First-principles data

Task: estimate the PBE result for orthorhombic Na₃Sb (space group Pmm2).
Answer: volumetric mass density 2.739 g/cm^3, avg. NN distance rNN 3.284 Å, cell length a 3.610 Å, b 5.432 Å, c 5.896 Å and mean Na-site bond distance (CN = 12) 3.459 Å
As measured, Na3Sb (Na3As type, P63/mmc) has a density of 2.67 g/cm³.

Task: estimate the vdW-DF-cx result for rhombohedral AlZnScO₄ (space group R3m) ((0001) in-plane biaxial strain of -3%) (remark: doubtful).
Answer: directional harmonic mean hole mass ⟨1/mh*⟩⁻¹ 1.957 m_0

Q: What does SevenNet-l3i5 (machine-learned potential) give for rhombohedral V₂CdGeO₆ (space group R3)?
A: The lowest q = 0 optical phonon frequency ν_opt (minus sign if imaginary) is -55.37 cm⁻¹.

Q: What does SevenNet-0 (machine-learned potential) give for NiAs-type TiS (uniaxial strain ε = -1.5% along [112̄0])?
A: The lowest q = 0 optical phonon frequency ν_opt (minus sign if imaginary) is 179.1 cm⁻¹.

Task: estimate the LDA result for orthorhombic Ta₂CaSrO₆ (space group Imm2).
Answer: average DOS within approximately ±0.2 eV of the Fermi level 0.269 states/eV per atom

Task: estimate the PBE result for trigonal HgCd₂Mg₂Se₅ (space group P3m1).
Answer: volumetric mass density 5.000 g/cm^3, avg. NN distance rNN 2.643 Å, cell length a 4.348 Å, c 35.25 Å and mean Mg-site bond distance (CN = 4) 2.617 Å

Q: What does PBEsol give for tetragonal NbTaLi₂O₆ (space group P4/m)?
A: The conduction-band effective mass is 0.44 m_0.

Q: What does SevenNet-l3i5 (machine-learned potential) give for B2 RuV ((001) in-plane biaxial strain of -2%)?
A: The atomic volume is 13.5 A^3/atom.
In experiments on unstrained RuV (Pm-3m), the volume is 13.50 Å³/atom (diffraction).

Task: estimate the r²SCAN result for tetragonal BiNaTe₂ (space group I4₁/amd).
Answer: formation enthalpy -0.60 eV atom⁻¹

Q: What does WC give for orthorhombic Al₂Ga₂SbAs₃ (space group Fmm2)?
A: The directional harmonic mean hole mass ⟨1/mh*⟩⁻¹ is 0.140 m_0.

Task: estimate the r2SCAN+rVV10 result for rhombohedral NiPSe₃ (space group R3) ((0001) in-plane biaxial strain of -1.5%).
Answer: cell length a 6.048 Å, c 19.85 Å, volumetric mass density 5.175 g/cm^3, avg. NN distance rNN 2.260 Å, smallest first-neighbour distance of nickel 2.534 Å and d_max from Ni to its first coordination shell 2.535 Å

Q: What does PBEsol give for HfO2 (space group P42/nmc) (+1.2% uniaxial strain along [001])?
A: The atomic volume is 11.0 A^3/atom.
Measurements on unstrained HfO2 (P21/c) find a volume of 11.53 Å³/atom (diffraction).

Task: estimate the PBE result for hexagonal WSiC₂ (space group P6₃mc) ((0001)-plane biaxial strain: -3%, cell clamped out of plane).
Answer: lowest q = 0 optical phonon frequency ν_opt (minus sign if imaginary) 56.25 cm⁻¹

Task: estimate the r²SCAN result for trigonal Mo₄ZrHfN₆ (space group P312).
Answer: cell length a 5.059 Å, c 5.751 Å, volumetric mass density 9.609 g/cm^3, avg. NN distance rNN 2.198 Å, smallest first-neighbour distance of zirconium 2.255 Å and d_max from Zr to its first coordination shell 2.255 Å

Q: What does MACE-MPA-0 (machine-learned potential) give for hexagonal Al₃Mg₂La (space group P6/mmm)?
A: The atomic volume is 21.6 A^3/atom.

Q: What does r²SCAN give for cubic TiBaO₃ (space group Pm3̄m) (uniaxial strain ε = -2.4% along [110])?
A: The lowest q = 0 optical phonon frequency ν_opt (minus sign if imaginary) is -247.0 cm⁻¹.

Task: estimate the PBE result for orthorhombic TiSSe (space group Imm2).
Answer: average DOS within approximately ±0.4 eV of the Fermi level 0.395 states/eV per atom

Q: What does LDA give for AgCuNiSn (space group Pmn21)?
A: The formation enthalpy is 0.01 eV atom⁻¹.

Task: estimate the HSE06 result for a sheet of WMoO6 (remark: doubtful).
Answer: electron affinity (EA) 7.35 eV

Q: What does PET-MAD-S 1.6 (machine-learned potential) give for trigonal HfRbCsF₆ (space group P3m1) (remark: without LO-TO splitting)?
A: The highest-frequency Γ mode without LO–TO splitting is 567 cm⁻¹.

Task: estimate the PBE result for β-Ga₂O₃ (uniaxial strain ε = +2% along [010]).
Answer: d_max from O to its first coordination shell 2.139 Å and avg. transverse strain εT -0.543 %

Task: estimate the PET-OMAD-S (machine-learned potential) result for trigonal AlSc₂InN₄ (space group P3m1).
Answer: formation enthalpy -1.20 eV atom⁻¹

Q: What does PBEsol give for orthorhombic Ca₂Sr₂As₂O (space group Cmm2) ((100) in-plane biaxial strain of +2%)?
A: The atomic volume is 25.3 A^3/atom.

Task: estimate the PBEsol result for tetragonal Al₁₂Hf₃Sc (space group P4mm).
Answer: average DOS within approximately ±0.4 eV of the Fermi level 0.295 states/eV per atom